AlF3 (R32): calculated and measured properties

Density. Calculations give 3.14 g/cm³ with r2SCAN. In the lab it is 3.197 g/cm³ (hexagonal, calculated from unit cell).

Volume. Calculations give 11.09 Å³/atom with r2SCAN. In the lab it is 10.86 Å³/atom (diffraction).

Formation energy. Calculations give -3.711 eV/atom with r2SCAN. Measurements give -1510.4 kJ/mol, or -3.9136 eV/atom (formation enthalpy, D0_14 type, 298 K).